First-principles data

## Cu2HgGeTe2Se2 (space group C2)
DFT-r2SCAN results
remark: without scattering by electrons
lattice thermal conductivity in its best direction at 300 K by the Boltzmann equation in r2SCAN: 2.01 W/(m K)
mean lattice thermal conductivity with one isotope of each element at 300 K by the Boltzmann equation in r2SCAN: 1.89 W/(m K)
lattice thermal conductivity along a at 300 K by the Boltzmann equation in r2SCAN: 1.84 W/(m K)
lattice thermal conductivity along b at 300 K by the Boltzmann equation in r2SCAN: 2.01 W/(m K)
lattice thermal conductivity along c at 300 K by the Boltzmann equation in r2SCAN: 1.96 W/(m K)

## Bi2MgMnO6 (space group R3)
r2SCAN+U results
largest atomic moment: 2.59 μB
magnetisation: 0.00 T
lead of parallel spins over the best other order: -2 meV per magnetic atom

## LiMg3Pb2 (space group Ibam), (010) slab
DFT-r2SCAN results
surface energy: 0.46 J/m²

## Pb3O4 (space group P42/mbc)
r2SCANh, of the electrons alone, at long wavelengths results
birefringence: 0.038
refractive index: 2.225
lab value: size of the birefringence = 0.01 (tetragonal, at 589 nm), refractive index = 2.42 (at 671 nm, mineralogical index in lithium light)

## TmCuTe2 (space group P3m1)
DFT-HSE06 results
lattice thermal conductivity along a at 300 K by the Boltzmann equation in HSE06: 2.92 W/(m K)
lattice thermal conductivity along b at 300 K by the Boltzmann equation in HSE06: 2.92 W/(m K)
lattice thermal conductivity along c at 300 K by the Boltzmann equation in HSE06: 2.34 W/(m K)
free path beyond which half of the heat is carried at 300 K by the Boltzmann equation in HSE06: 56.0 nm
mean lattice thermal conductivity with one isotope of each element at 300 K by the Boltzmann equation in HSE06: 2.74 W/(m K)
share of the heat-carrying phonons' scattering that is by four-phonon collisions at 300 K by the Boltzmann equation in HSE06: 12.3 %

## Bi3InS6 (space group R3m)
AMSET (on r2SCAN's bands) results
mobility of electrons in the photodiode: 73.1 cm²/(V s)
mobility of holes in the photodiode: 20.2 cm²/(V s)

## thortveitite-type cadmium pyroarsenate
r2SCANh results
remark: without LO-TO splitting
highest zone-center phonon frequency: 965 cm⁻¹

## K2Mg2Cd15 (space group R-3m)
DFT-r2SCAN results
formation energy: -0.07 eV per atom

## CuAuS (space group Cmcm), (010) slab
DFT-r2SCAN results
surface energy: 0.25 J/m²

## ScCo3C (space group Pm-3m), (111) surface
DFT-r2SCAN results
work function: 4.24 eV

## AgCu2TaS4 (space group P-42m)
r2SCANh results
remark: without LO-TO splitting
highest zone-center phonon frequency: 422 cm⁻¹

## YIr3 (space group R-3m)
G0W0@r2SCAN results
lifetime of electrons at 2 eV by G0W0: 7.1 fs
inelastic mean free path of electrons at 2 eV by G0W0: 1.7 nm
inelastic mean free path of electrons at 5 eV by G0W0: 0.7 nm
lifetime of holes at 2 eV by G0W0: 3.3 fs
inelastic mean free path of holes at 2 eV by G0W0: 1.1 nm